DFT results

With LDA, we obtain for Cd5SeTe4 (I4/mmm) (at 2 GPa) a volume per atom of 25.0 Å^3/atom. Calculations on BaCaHfO$_{6}$Zr (F$\bar{4}$3m) with HSE06@PBE yield a calculated lowest direct band-gap energy E$_{dir}$ of 5.281 eV. Calculations on GaNiZn$_{2}$ (P4/mmm) (+1% biaxial strain in the (001) plane) with PBE yield an a of 2.768 Å, a lattice parameter c of 7.585 Å, a mass per unit volume of 7.405 g/cm³, a mean distance to the closest neighbouring atom of 2.588 Å, a shortest Ni–neighbor distance in the first coordination shell of 2.527 Å and a distance from Ni to its farthest first-shell neighbor of 2.768 Å. Calculations on hexagonal-diamond Ge (P63/mmc) with PBE yield a lowest optical phonon frequency at Γ (imaginary shown as negative) of 52.52 cm-1. With PBE, we obtain for HfO$_{8}$TiW$_{2}$ (Cmm2) (-1.5% biaxial strain in the (001) plane) a volume per atom of 11.5 Å^3/atom. Calculations on BiK$_{2}$O$_{6}$Sb (R3) (-1.5% biaxial strain in the (10-10) plane) with PBE yield a volume per atom of 16.7 Å^3/atom. With PET-OMat-S (machine-learned potential), we obtain for inverse spinel Co2SnO4 (Imma) (remark: not the ground state) a volume per atom of 12.0 Å^3/atom. Calculations on CdHgSe$_{2}$ (P$\bar{4}$m2) with PET-MAD-S 1.6 (machine-learned potential) yield a polycrystalline shear modulus in the Voigt-Reuss-Hill approximation of 13.71 GPa, a modulus of elasticity (Hill average) of 37.48 GPa, an elastic tensor component C$_{11}$ of 69.68 GPa, an elastic tensor component C$_{12}$ of 29.65 GPa, an elastic tensor component C$_{13}$ of 41.98 GPa and an elastic tensor component C$_{33}$ of 56.44 GPa. Calculations on Ge$_{2}$O$_{6}$Sn (P1) (P1 order with 67% unlike pairs) with HSE06 (remark: doubtful: it includes the strain energy of another functional's geometry) yield a relative energy vs. the C2 ordering with 67% heteroatomic pairs of 0.015 meV per atom. Calculations on AlC$_{2}$Cr$_{4}$Sn (P$\bar{6}$m2) (-2.4% biaxial strain in the (0001) plane) with PBEsol yield a volume per atom of 11.2 Å^3/atom. With PBE, we obtain for C$_{2}$CrTa (P4/mmm) an elastic tensor component C$_{12}$ of 178.3 GPa, an elastic tensor component C$_{13}$ of 100.5 GPa, an elastic tensor component C$_{33}$ of 611.3 GPa, an elastic tensor component C$_{44}$ of 144.9 GPa, a largest on-site spin moment of 2.232 Bohr magnetons and a Hill-averaged Poisson ratio of 0.224. Calculations on O$_{8}$Ti$_{3}$Zr (P$\bar{4}$m2) (-3.6% biaxial strain in the (110) plane) with r2SCAN yield an elastic strain energy of 22.90 meV per atom and an average in-plane normal stress (+ tensile, − compressive) of -8.233 GPa. Calculations on MoReSe$_{4}$ (P$\bar{6}$m2) (at 1.5 GPa) with optB88-vdW yield a N(E) within ~0.2 eV of E$_{F}$ of 0.519 states/eV per atom. Calculations on AlInSe$_{2}$Te (Cm) (+1.5% uniaxial strain along [100]) with PBE+D3(BJ) yield a distance from Te to its farthest first-shell neighbor of 3.326 Å and an average Poisson strain of -0.361 %. Calculations on chalcopyrite CuBSe2 (I-42d) with r2SCAN yield a mass per unit volume of 5.703 g/cm³, a mean distance to the closest neighbouring atom of 2.163 Å, an a of 5.289 Å, a lattice parameter c of 9.670 Å and an average distance from the B site to its 4 nearest neighbors of 2.090 Å. With PET-OMat-S (machine-learned potential), we obtain for YGa2AlN4 (Pm) (+1.6% uniaxial strain along [100]) a volume per atom of 13.0 Å^3/atom. With PBEsol, we obtain for C$_{2}$NbSi (P3m1) (-1% biaxial strain in the (0001) plane) a N(E) within ~0.2 eV of E$_{F}$ of 0.418 states/eV per atom, an elastic strain energy of 2.923 meV per atom and an average in-plane normal stress (+ tensile, − compressive) of -3.579 GPa. With PBEsol, we obtain for HfS$_{6}$Se$_{2}$Sn$_{3}$ (Cm) a direction-averaged hole mass m$_{h}$ (harmonic mean) of 0.741 m_e. Calculations on C$_{2}$TaZr (R$\bar{3}$m) with SevenNet-0 (machine-learned potential) yield a volume per atom of 12.2 Å^3/atom. With PET-OMAD-S (machine-learned potential), we obtain for B$_{2}$Ga$_{3}$InP$_{6}$ (P3m1) (remark: without LO-TO splitting) a highest-frequency Γ mode without LO–TO splitting of 687 cm-1. As measured, In2O3 (Ia-3) has a formation enthalpy of -925.8 kJ/mol (298 K, Kubaschewski thermochemical tables). With revPBE, we obtain for In2O3 (C2/m) a formation enthalpy of -1.34 eV per atom. Calculations on As$_{3}$GaIn$_{3}$P (R3m) (-1.5% uniaxial strain along [11-20]) with PBEsol yield an elastic strain energy of 1.497 meV per atom and a σ (uniaxial, tension positive) of -1.156 GPa. With PBE+D3(BJ), we obtain for Bi$_{3}$SbTe$_{6}$ (R$\bar{3}$m) a lowest optical phonon frequency at Γ (imaginary shown as negative) of 35.32 cm-1. With PBE, we obtain for rhombohedral GaLaO$_{3}$ (+2.4% biaxial strain in the (0001) plane) an elastic strain energy of 14.50 meV per atom and an average in-plane normal stress (+ tensile, − compressive) of 7.734 GPa.